When tetragonal Sc2AlGaAs4 (P4/mmm, No. 123) is calculated with GGA-PBE, the volume is 20.4 Å³/atom. When YSc4N5 (Immm) is calculated with LAK, the volume is 12.4 Å³/atom. When SnO2 (P-3m1) is calculated with SevenNet-l3i5+D3(BJ) (machine-learned potential), the volume is 13.3 Å³/atom. Measurements on SnO2 (P42/mnm) find a volume of 11.92 Å³/atom (diffraction). We ran GGA-PBE on monoclinic Pb5GeSi2 (Cm, No. 8) and found that its volume is 34.6 Å³/atom. We ran PET-OMat-S (machine-learned potential) on rock-salt BaTe (Fm-3m) and found that its volume is 44.6 Å³/atom. Experiment gives it a volume of 42.62 Å³/atom (diffraction). When rhombohedral YBiGa2O6 (R3, No. 146) is calculated with BLYP, the volume is 12.9 Å³/atom. We ran PET-MAD-S 1.6 (machine-learned potential) on GeSn4C (Imm2) and found that its volume is 25.9 Å³/atom. We ran PET-OMAD-S (machine-learned potential) on tetragonal Ba2ZrTiO6 (P4/mmm, No. 123) (under uniaxial strain of -0.8% in the [001] direction) and found that its volume is 13.5 Å³/atom. We ran PET-OMAD-S (machine-learned potential) on monoclinic GeO2 (germanium dioxide) (Cc, No. 9) and found that its volume is 16.3 Å³/atom. Experimentally, GeO2 (P42/mnm) has a volume of 9.21 Å³/atom (diffraction). We ran BLYP on rhombohedral ordered CdSe0.5Te0.5 (R3m, No. 160) and found that its volume is 35.1 Å³/atom. When trigonal CSi3 (P3m1, No. 156) (under uniaxial strain of -0.5% in the [0001] direction) is calculated with GFN1-xTB (tight binding), the volume is 16.2 Å³/atom. When rhombohedral Li2SnMoO6 (R-3, No. 148) (under biaxial strain of -3% in the (0001) plane) is calculated with PET-OMAD-S (machine-learned potential), the volume is 10.1 Å³/atom. We ran GGA-PBE on CsO (Immm) (at 2 GPa) and found that its volume is 25.5 Å³/atom. In the lab, CsO (Immm) at ambient pressure shows a volume of 26.11 Å³/atom (diffraction). We ran PET-OMat-S (machine-learned potential) on monoclinic In3AlSb2Bi2 (Cm, No. 8) and found that its volume is 36.6 Å³/atom. We ran MACE-MPA-0 (machine-learned potential) on anti-bixbyite beryllium phosphide and found that its volume is 13.2 Å³/atom. We ran PET-OMat-S (machine-learned potential) on tetragonal Co2NiSi6 (I4/mmm, No. 139) (under biaxial strain of +2% in the (001) plane) and found that its volume is 13.1 Å³/atom. We ran GGA-PBE on monoclinic ordered TiSi0.5Ge0.5 (C2/m, No. 12) (under biaxial strain of +1% in the (001) plane) and found that its volume is 15.8 Å³/atom. We ran r²SCAN on tetragonal La2Cu2Ag (P4/mbm, No. 127) and found that its volume is 23.3 Å³/atom. We ran CHGNet 0.3.0 (machine-learned potential) on AgCo7O8 (R-3m) (remark: doubtful: it relaxed to a cell whose proportions differ from the given one's by over 8%) and found that its volume is 10.1 Å³/atom. We ran SevenNet-l3i5 (machine-learned potential) on Eu2PtAu (Fm-3m) (+1.2% biaxial strain in the (001) plane) and found that its volume is 25.5 Å³/atom. When InAl2N3 (Cc) (-0.75% biaxial strain in the (001) plane) is calculated with GGA-PBEsol, the volume is 11.8 Å³/atom. We ran GGA-PBEsol on tetragonal Sr2HfTiO6 (P4/mmm, No. 123) (under an applied pressure of 12 GPa) and found that its volume is 12.1 Å³/atom. When Sc2GaAlO6 (R3) is calculated with r²SCAN, the volume is 10.2 Å³/atom. When rock salt cadmium telluride (Fm-3m, No. 225) (under biaxial strain of -1.5% in the (001) plane) is calculated with MACE-MPA-0 (machine-learned potential), the volume is 28.5 Å³/atom. In the lab, unstrained CdTe (F-43m) shows a volume of 34.01 Å³/atom (diffraction).